Calculated properties

Sb4Se3 in R-3m, no. 166, +2% strain applied along the [1-100] axis; optPBE-vdW (remark: without LO-TO splitting); highest zone-center phonon: 184 cm-1
AgGaC4N4 in P-43m, no. 215; r2SCAN (remark: without LO-TO splitting); highest zone-center phonon: 2289 cm-1
Be2PN3 in Cmc21, no. 36; PBEsol (remark: without LO-TO splitting); highest zone-center phonon: 1013 cm-1
InAlPAs in Pmm2, +1.5% uniaxial strain along [001]; r2SCAN (remark: without LO-TO splitting); highest zone-center phonon: 414 cm-1
ordered GaAs0.5Sb0.5 in P-4m2, no. 115, +1.5% biaxial strain parallel to (001); PBEsol (remark: without LO-TO splitting); highest zone-center phonon: 242 cm-1
wurtzite CdO, +1% strain applied along the [1-100] axis; r2SCAN (remark: without LO-TO splitting); highest zone-center phonon: 433 cm-1 [measured: unstrained CdO (rocksalt, Fm-3m): highest zone-centre phonon = 262 cm⁻¹ (infrared measurements)]
AgYScAl in F-43m, no. 216; HSE06 (remark: without LO-TO splitting); highest zone-center phonon: 249 cm-1
HfTa2Ru3 in P4/mmm, no. 123; PBEsol (remark: without LO-TO splitting); highest zone-center phonon: 175 cm-1
AgCuF6 in R-3, -1.2% biaxial strain in the (11-20) plane; HSE06 (remark: without LO-TO splitting); highest zone-center phonon: 563 cm-1
Mo2CrMn3 in R-3m, no. 166, +1% biaxial strain parallel to (0001); MACE-MPA-0 (machine-learned potential) (remark: without LO-TO splitting); highest zone-center phonon: 248 cm-1
Sc2Ge2S7 in C2/m, no. 12; PBEsol (remark: without LO-TO splitting); highest zone-center phonon: 442 cm-1
Cs2Li2SnO4 in C2/m, no. 12; r2SCAN (remark: without LO-TO splitting); highest zone-center phonon: 630 cm-1
Zn2SbTe in P-6m2, no. 187; PBEsol (remark: without LO-TO splitting); highest zone-center phonon: 133 cm-1
Sn2TiO4 in P-3m1, no. 164; r2SCAN (remark: without LO-TO splitting); highest zone-center phonon: 707 cm-1
Mg2Pb3S3Se2 in R-3m; r2SCAN (remark: without LO-TO splitting); highest zone-center phonon: 303 cm-1
Ga3BP3Sb in P3m1, no. 156; PBEsol (remark: without LO-TO splitting); highest zone-center phonon: 552 cm-1